Simulation summary

Crystal; Space group; Theory; Lattice parameter along the a axis [Å]; Cell parameter along the c axis [Å]; Mass per unit volume [g/cm3]; Average distance from each atom to its closest neighbor [Å]; d_min(C–first shell) [Å]; Largest C–ligand distance in the first coordination shell [Å]; observed
C26H16; P-1; r2SCAN+D3(BJ); 6.305; 16.18; 1.459; 1.157; 1.083; 1.456; a = 6.292, b = 7.673, c = 16.424 Å (single crystal, 123 K, single-crystal X-ray diffraction, on the paper's own axes)